Ca2CdBr6 (space group C2/m) by HSE06+D3(BJ) -> atomic volume 30 Å³/atom
InBNP (space group P3m1), at 2.5 GPa by PET-OMAD-S (machine-learned potential) -> atomic volume 13 Å³/atom
SrPb2O2I2 (space group C2/m), +2% biaxial strain in the (001) plane by r2SCAN+rVV10 -> atomic volume 29 Å³/atom
Li2Sr2PAs (space group P-6m2) by DFT (PBEsol) -> atomic volume 22 Å³/atom
Mn2NiPt9 (space group P-3m1, no. 164), ε_biax = +0.8% in the (0001) plane by r2SCAN meta-GGA -> atomic volume 15 Å³/atom
Au2InSnSb2 (space group R3m, no. 160) by PET-OMat-S (machine-learned potential) -> atomic volume 26 Å³/atom
La7Tl (space group Fm-3m) by r2SCAN meta-GGA -> atomic volume 34 Å³/atom
CuPN2 (space group I-42d, no. 122) by r2SCAN meta-GGA -> atomic volume 10 Å³/atom
Sr2ZrFeO6 (space group Fm-3m, no. 225) by MS-B86bl (remark: doubtful) -> atomic volume 13 Å³/atom
Ti2MoAl5 (space group Pmmm, no. 47) by DFT (PBEsol) -> atomic volume 15 Å³/atom
K6O2S (space group P-31m, no. 162) by DFT (PBEsol) -> atomic volume 30 Å³/atom
RbMgSbCl6 (space group P312) by r2SCAN0 -> atomic volume 32 Å³/atom
KCdSbBrCl5 (space group P1, no. 1) by PET-OMAD-S (machine-learned potential) -> atomic volume 31 Å³/atom
LiF by DFT-LDA -> atomic volume 8 Å³/atom [lab value: volume = 8.17 Å³/atom (diffraction)]
Mg2VAs3 (space group Cmc2_1, no. 36) by r2SCAN meta-GGA -> atomic volume 25 Å³/atom
RbScTe2 (space group P63/mmc), +1.6% biaxial strain in the (0001) plane by r2SCAN meta-GGA -> atomic volume 35 Å³/atom
TiP-type ZrAs (space group P63/mmc) by rSCAN -> atomic volume 20 Å³/atom [lab value: volume = 20.16 Å³/atom (diffraction)]
CdAl2 (space group Fm-3m, no. 225) by PET-OMat-S (machine-learned potential) -> atomic volume 22 Å³/atom
BaCuBi (space group P-6m2, no. 187) by DFT (PBEsol) -> atomic volume 30 Å³/atom [lab value: BaCuBi (P63/mmc): volume = 30.43 Å³/atom (diffraction)]
B2 YAl by PET-OMAD-S (machine-learned potential) -> atomic volume 23 Å³/atom
KNa2Au3SbP (space group R3m, no. 160), ε_biax = -0.8% in the (0001) plane by HSE06 hybrid DFT -> atomic volume 25 Å³/atom
BiSb3S4Te2 (space group Cm, no. 8), under uniaxial strain of -2% in the [010] direction by r2SCAN+D3(BJ) -> atomic volume 27 Å³/atom
WNi3In2 (space group P4/mmm) by r2SCAN meta-GGA -> atomic volume 14 Å³/atom
TiAl4 (space group R-3m) by EAM (force field) -> atomic volume 17 Å³/atom
ZnSe (space group Cmc21) by vdW-DF3-opt1 -> atomic volume 22 Å³/atom [lab value: ZnSe (F-43m): volume = 22.76 Å³/atom (diffraction)]
GaVO4 (space group I-4, no. 82) by GAM -> atomic volume 20 Å³/atom
Fe2CoIr6 (space group P-31m, no. 162), ε_biax = +4.5% in the (0001) plane by HSE06 hybrid DFT (remark: doubtful: the cell isn't fully relaxed) -> atomic volume 14 Å³/atom
As2GaN3 (space group P3m1, no. 156) by r2SCAN-L -> atomic volume 16 Å³/atom
HfZrN (space group P3m1, no. 156) by TM -> atomic volume 16 Å³/atom
Ti3Mo2Pt (space group P4/mmm, no. 123) by HSE06 hybrid DFT -> atomic volume 16 Å³/atom
NiCu (space group Pm-3m, no. 221) by HSE06 hybrid DFT -> atomic volume 12 Å³/atom
ordered NbS1.25Se0.75 (space group Cm, no. 8) by rVV10 -> atomic volume 21 Å³/atom